DFT results

With r²SCAN, we obtain for Ru8Si [I4/mmm] an average volume per atom of 13.5 Å^3/atom.
With WC, we obtain for V2CoNiSi2 [P-4m2] (+1% (001) biaxial strain) a density of states within about 0.2 eV of the Fermi energy of 1.092 states/eV per atom and a highest spin moment of any atom of 0.169 μB.
With DD-PBE0, we obtain for C5H12Cl2N4OZn [P-1] (at 3 gigapascals) a calculated band-gap energy of 7.20 eV.
Calculations on VCo2Pb [Fm-3m] with HSE06 (remark: doubtful: the cell isn't fully relaxed) yield an average volume per atom of 14.4 Å^3/atom.
With r²SCAN+SOC, we obtain for TiGa3 [Pm-3m] (in the TiAl3 lattice) a density of states within about 0.2 eV of the Fermi energy of 0.537 states/eV per atom.
Calculations on Pu3Si2 [P4/mbm] with PBEsol yield a total magnetic moment per atom of 3.28 μB per atom.
Calculations on Zr4SnTe10 [C2/m] with HSE06+D3(BJ) yield a calculated band-gap energy of 0.00 eV.
With PBEsol, we obtain for Ga2Sn4BiAs [C2] a lattice parameter a of 8.872 Å, a unit cell dimension b of 12.64 Å, a cell length c of 6.277 Å, a density of 5.987 g/cm3 and a mean NN distance of 2.679 Å.
With HSE06, we obtain for InAlO3 [R3c] (-1% (0001) biaxial strain) a calculated band-gap energy of 4.24 eV.
With r²SCAN+rVV10, we obtain for Mn6SiGeC2 [I-42m] (+3% (001) biaxial strain) a total magnetic moment per atom of 1.52 μB per atom.
As measured, WB (I41/amd) has a volume of 10.27 Å³/atom (diffraction). With r²SCAN+rVV10, we obtain for alpha-tungsten monoboride an average volume per atom of 10.3 Å^3/atom.
With r²SCAN, we obtain for Pd4In [Imma] a density of states within about 0.2 eV of the Fermi energy of 0.652 states/eV per atom.
Calculations on Pd12In3Sn [P4/mmm] (in the Ag12In3Sn lattice) with r²SCAN+rVV10 yield a density of states within about 0.4 eV of the Fermi energy of 0.776 states/eV per atom.
With LDA, we obtain for SnSO3 [P21/m] (on the lattice of PbSO3) (remark: doubtful) an average electron effective mass of 0.73 m_0.
Calculations on C7H6FN3O4S2 [P1] with HSE06+D3 (remark: doubtful) yield an average electron effective mass of 5.93 m_0.
With PET-OMat-S (machine-learned potential), we obtain for CdSnTe2 [P4/mmm] (on the lattice of PbSnTe2) a C44 of 14.87 GPa, a Voigt-Reuss-Hill Poisson ratio ν_VRH of 0.229, a polycrystalline longitudinal elastic wave velocity vl of 2.799 km s⁻¹, a polycrystalline transverse sound velocity of 1.660 km s⁻¹ and an elastic-constant Debye temperature TD of 168.4 K.
Calculations on Tl2Mn3Se4 [Fmmm] with PBEsol (remark: not the ground state) yield a formation enthalpy of -0.23 eV atom⁻¹.
Calculations on CH3F2NOS [P-1] (-2% (100) biaxial strain) with MACE-MPA-0+D3(BJ) (machine-learned potential) (remark: doubtful: it relaxed to a cell whose proportions differ from the given one's by over 8%) yield an average volume per atom of 12.0 Å^3/atom.
With HSE06, we obtain for LiLa2AuO2Te2 [P-4m2] (on the lattice of LiLa2AuO2Se2) a calculated lowest direct bandgap of 2.225 eV and a hole eff. mass (directional harmonic avg.) of 0.372 m_0.
With r²SCAN, we obtain for RhCu7 [Fm-3m] (+2% biaxial (001) strain at constant perpendicular cell length) a mean NN distance of 2.583 Å, a distance from rhodium to the closest atom in its first coordination shell of 2.583 Å and a longest Rh–X distance (X = first-shell neighbor) of 2.608 Å.
Calculations on FeGaAl [P42/mmc] with r²SCAN (remark: not the ground state) yield an average volume per atom of 15.3 Å^3/atom.
Calculations on PtF2 (platinum difluoride) [P4_2/mnm] with PBEsol (remark: doubtful: a missing or small moment may come from starting with too little spin, or none) yield an average volume per atom of 13.8 Å^3/atom.
With PBEsol, we obtain for Hf6NiGa2 [P-62m] (uniaxial [0001] strain of -0.5%) a density of states within about 0.2 eV of the Fermi energy of 1.020 states/eV per atom and a uniaxial stress (tension positive) of -0.832 GPa.
Calculations on CdBe4SSe4 [R3m] with PBEsol yield an average volume per atom of 18.3 Å^3/atom.